Pt (Fm-3m) / AM05 / K_0 290 GPa [observed: bulk modulus = 278.3 GPa (300 K)]
BiMn2O5 (Pbam) / MS2 / K_0 155 GPa [observed: bulk modulus = 138 GPa (synchrotron powder XRD in diamond anvil cell)]
hcp magnesium (P6_3/mmc, hexagonal) / r2SCAN+rVV10 / K_0 40 GPa [observed: bulk modulus = 35.4 GPa (hcp, polycrystal)]
monoclinic magnesium tungstate / vdW-DF3-opt2 / K_0 143 GPa [observed: bulk modulus = 160 GPa (wolframite, powder, high-pressure x-ray diffraction)]
antifluorite Mg2Ge (Fm-3m) / vdW-DF-cx / K_0 51 GPa [observed: bulk modulus = 54.6 GPa (single crystal, from measured single-crystal elastic constants)]
rock-salt europium(II) sulfide / r2SCAN+rVV10, Reuss's bound at 300 K / K_0 55 GPa [observed: bulk modulus = 61 GPa (high-pressure compression)]
half-Heusler BiPdLa / revTPSS / K_0 78 GPa
zinc-blende cadmium selenide (F-43m, cubic) / DFT (PBEsol) / K_0 52 GPa [observed: CdSe (P63mc): bulk modulus = 55 GPa]
potassium cyanide (Pmmn, orthorhombic) / optB86b-vdW / K_0 18 GPa [observed: KCN (cubic, Fm-3m): bulk modulus = 14.3 GPa (single crystal, 298 K, derived from single-crystal elastic constants)]
alpha-spodumene (AlLiSi2O6) / vdW-DF3-opt2 / K_0 140 GPa [observed: bulk modulus = 123.5 GPa (spodumene, single crystal, 298 K, adiabatic)]
W5B21 (P6_3/m, hexagonal) / DFT (PBE) / K_0 283 GPa
zinc-blende aluminum arsenide (F-43m, cubic) / DFT (PBE) / K_0 67 GPa [observed: bulk modulus = 77 GPa (zincblende)]
zircon-type LuPO4 (I41/amd) / DFT-LDA / K_0 176 GPa [observed: bulk modulus = 184 GPa (powder, high-pressure X-ray diffraction)]
tetraberyllium boride (P4/nmm, tetragonal) / revPBE+D3 / K_0 155 GPa [observed: bulk modulus = 132 GPa (ceramic, contains BeO and BeB2 impurities and some porosity)]
europium phosphate (P2_1/c, monoclinic) / RPBE / K_0 73 GPa [observed: bulk modulus = 127 GPa (polycrystal)]
triiron phosphide (I-4, tetragonal) / r2SCAN, Reuss's bound at 300 K / K_0 160 GPa [observed: bulk modulus = 159 GPa (tetragonal schreibersite, powder, 300 K, synchrotron X-ray diffraction in diamond anvil cell)]